Computed values

At the r²SCAN level, Sc2AgAl3 (space group Fmmm, orthorhombic) shows an average atomic basin volume of scandium from Bader analysis of 12.2 Å^3, an average atomic basin volume of silver from Bader analysis of 27.6 Å^3 and an average atomic basin volume of aluminum from Bader analysis of 19.8 Å^3.
When Ca2FeMoO6 (B-site ordered monoclinic double perovskite, P21/c) is measured, the saturation moment per atom is 0.36 μB (ceramic, 5 K, SQUID magnetometry). According to r2SCAN+U, Ca2FeMoO6 (space group C2/m, monoclinic) has a total magnetic moment per atom of 0.00 μ_B/atom.